Within GGA-PBEsol, cobalt selenide (CoSe) in No. 194 (-2.4% axial strain in the [0001] direction) is found to have a calculated energy gap of 0.0 eV.
PrN in Fm-3m was studied in HSEsol, where its calculated energy gap equals 0.0 eV. In the lab, it shows a smallest direct gap of 1.03 eV (optical absorption edge).
Within PBE0, cubic Cs3Sb in Fm-3m (at 0.5 GPa) is found to have a calculated energy gap of 2.1 eV. In experiments on Cs3Sb (DO3, Fm-3m) at ambient pressure, the band gap is 1.6 eV.
Within GGA-PBEsol, rubidium silver indium bromide (Rb2AgInBr6) in No. 225 (+2.4% (001) biaxial strain, out-of-plane dimension fixed) is found to have a calculated energy gap of 0.2 eV.
Within HSE, ZnAl2P2I2 in No. 42 (ordered C2 structure with 100% unlike-atom pairs) is found to have a calculated energy gap of 2.0 eV.
tin zinc oxide (SnZnO2) in No. 11 was studied in HSE06@PBE, where its calculated energy gap equals 1.8 eV.
TlGaSeTe in No. 6 was studied in PBE0@PBE, where its calculated energy gap equals 1.3 eV.
Pb3C2Ge in No. 8 was studied in DFT-LDA, where its calculated energy gap equals 0.0 eV.